Computed values

24R-SiC (R3m, rhombohedral), +3.6% biaxial strain in the (0001) plane / DFT-LDA / mean atomic volume 10.9 Å³/atom; vs observed: unstrained SiC (24-layer polytype, R3m): volume 10.37 Å³/atom (diffraction)
PbZr3O4F6 (Fm-3m), at 8 GPa / GGA-PBEsol / mean atomic volume 11.1 Å³/atom
InBSb2 (R3m) / GGA-PBE / mean atomic volume 27.3 Å³/atom
TaSTe (F-43m) / GGA-PBE / mean atomic volume 25.0 Å³/atom
ZnNb2Se6 (P42/mnm, tetragonal), at 6 GPa / MACE-MPA-0 (machine-learned potential) / mean atomic volume 22.1 Å³/atom
ordered Sn0.25Si0.75 (P-4m2, tetragonal) / PET-OMAD-S (machine-learned potential) / mean atomic volume 23.2 Å³/atom
ordered Zr1.5Ti0.5NbN3 (Pm, monoclinic), +1% uniaxial strain along [100] / GGA-PBE / mean atomic volume 11.3 Å³/atom
ThAu2Al2 (P4/nmm, tetragonal), -1.5% biaxial strain in the (110) plane / PET-OMat-S (machine-learned potential) / mean atomic volume 20.1 Å³/atom
ordered Ba0.5Sr0.5RuO3 (P4/mmm, tetragonal), +1% uniaxial strain along [110] / SevenNet-0 (machine-learned potential) / mean atomic volume 13.1 Å³/atom
ordered GaP0.25As0.5Sb0.25 (P1, triclinic), P1 order with 60% unlike pairs / GGA-PBEsol / mean atomic volume 23.4 Å³/atom
HfSiO4 (Cmmm, orthorhombic) / WC / mean atomic volume 10.1 Å³/atom; vs observed: HfSiO4 (I41/amd): volume 10.73 Å³/atom (diffraction)
HgS (P63mc) / SevenNet-l3i5+D3(BJ) (machine-learned potential) / mean atomic volume 26.1 Å³/atom; vs observed: HgS (F-43m): volume 25.05 Å³/atom (diffraction)
ordered Zr0.25Ti0.75Si (Pm, monoclinic), -3% biaxial strain in the (001) plane / PET-OMat-S (machine-learned potential) / mean atomic volume 15.2 Å³/atom
GaB5N3P3 (Amm2) / rVV10 / mean atomic volume 15.4 Å³/atom
ordered GeS0.5Se0.5 (P21/m, monoclinic), +1.5% uniaxial strain along [010] / DFT-LDA / mean atomic volume 20.2 Å³/atom
ordered Ga0.75Al0.25As0.75P0.25 (Amm2, orthorhombic) / GGA-PBEsol / mean atomic volume 22.1 Å³/atom
antiperovskite Na3OCl, +1% biaxial strain in the (111) plane / DFT-LDA / mean atomic volume 17.1 Å³/atom; vs observed: unstrained Na3OCl (Pm-3m): volume 18.18 Å³/atom (diffraction)
LaFe2B2 (Fddd, orthorhombic) / GGA-PBE / mean atomic volume 13.1 Å³/atom
ordered Ga0.8Al0.2P0.8As0.2 (R3m, rhombohedral) / GGA-PBEsol / mean atomic volume 20.7 Å³/atom
WP (P63mc, hexagonal) / GGA-PBEsol / mean atomic volume 15.8 Å³/atom; vs observed: WP (Pnma): volume 14.39 Å³/atom (diffraction)
Fe2PtNi (Cmmm, orthorhombic), -3% uniaxial strain along [001] / EAM (force field) / mean atomic volume 11.7 Å³/atom
PbSi5C5Sn (P3m1, trigonal) / DFT-LDA / mean atomic volume 13.2 Å³/atom
PbSnCTe (R3m, rhombohedral) / DFT-LDA / mean atomic volume 23.5 Å³/atom
La3GdPt4Bi4 (P-43m, cubic) / MACE-MPA-0 (machine-learned potential) / mean atomic volume 27.4 Å³/atom